hexagonal Ac2Mg3P4 [P-6m2, no. 187]
functional: r2SCANh
calculated least direct gap: 1.74 eV
density: 4.60 g/cm³
energy above competing phases: 68 meV/atom

NaSrBiF6 [P3]
functional: HSE06
calculated band gap: 6.5 eV

orthorhombic Gd2Ir2CuSi3 [Amm2, no. 38]
functional: r2SCAN
density: 10.07 g/cm³
energy above competing phases: -6 meV/atom
cohesive energy: 6.01 eV/atom
states at Fermi level: 0.32 per eV per atom

orthorhombic Li3CoO4 [Cmmm, no. 65]
functional: r2SCAN+U
calculated least direct gap: 1.10 eV

trigonal La3Mn2NbO9 [P321, no. 150]
functional: r2SCAN+U
largest atomic moment: 4.13 μB
magnetisation: 0.00 T
lead of parallel spins over the best other order: -26 meV per magnetic atom

orthorhombic Cu2GeSe3 (copper germanium selenide) [Pmm2, no. 25]
functional: r2SCAN
density: 5.53 g/cm³
cohesive energy: 3.44 eV/atom
states at Fermi level: 0.239 per eV per atom
experimental value: Cu2GeSe3 (tetragonal): density 5.63 g/cm³ (300 K)

hexagonal Sc3Hf [P63/mmc, no. 194]
functional: PBE
formation energy: 0.0 eV per atom

tetragonal KClO4 (potassium chlorate(VII)) [P-4, no. 81]
functional: PBE
volume: 17 Å³ per atom
experimental value: KClO4 (Pnma): volume 14.80 Å³/atom (120 K, diffraction)

tetragonal Cs4NiOF4 [P4/nmm, no. 129]
functional: r2SCAN+U
formation energy: -2.5 eV per atom

triclinic Na4Co3O8 [P1, no. 1]
functional: r2SCAN
density: 3.13 g/cm³
energy above competing phases: 138 meV/atom
cohesive energy: 4.05 eV/atom

hexagonal TaBe3B2 [P6/mmm, no. 191]
functional: PBE
volume: 9 Å³ per atom

alpha-beryllium chloride [Ibam, no. 72]
functional: r2SCAN+rVV10
formation energy: -1.7 eV per atom
experimental value: formation enthalpy -494 kJ/mol (SiS2 type)

hexagonal Mn2NiBi2 [P63mc, no. 186], transition: Curie
functional: PBE linear response, Monte Carlo
Curie temperature by linear response: 677 K

tetragonal FeGa3 (iron trigallide) [P42/mnm, no. 136]
functional: PBE
volume: 16 Å³ per atom
experimental value: volume 16.12 Å³/atom (diffraction)

hexagonal Lu3BeSiAsS6 [P63, no. 173]
functional: r2SCANh
calculated band gap: 2.6 eV

monoclinic Ca2Fe3O8 [C2, no. 5]
functional: r2SCAN
formation energy: -2.0 eV per atom

monoclinic LuS2 [P21/c, no. 14]
functional: HSE06
volume: 19 Å³ per atom

NdTe2Se [Cmcm]
functional: optB86b-vdW
volume: 29 Å³ per atom
experimental value: volume 28.31 Å³/atom (diffraction)

tetragonal Na2CuPS4 [I-42m, no. 121]
functional: HSE06
calculated band gap: 2.3 eV

tetragonal Rb2ZnGeSe4 [I-42m, no. 121]
functional: DD-RSH-CAM with spin-orbit coupling
calculated band gap: 3.3 eV

trigonal CuScS2 [P3m1, no. 156]
functional: DD-r2SCANH with spin-orbit coupling
calculated band gap: 1.7 eV
experimental value: band gap 2.05 eV (powder, diffuse reflection spectroscopy)

orthorhombic Na2WO4 (disodium tungstate) [Fddd, no. 70]
functional: PBE
volume: 16 Å³ per atom
experimental value: Na2WO4 (Fd-3m): volume 13.59 Å³/atom (298 K, diffraction)

rhombohedral La4Fe3O12 [R-3, no. 148]
functional: r2SCAN+U
density: 6.72 g/cm³
energy above competing phases: 60 meV/atom
states at Fermi level: 0.18 per eV per atom

tetragonal Zn2NCl [P-4m2, no. 115]
functional: r2SCAN
magnetic moment: 0.0 μB per atom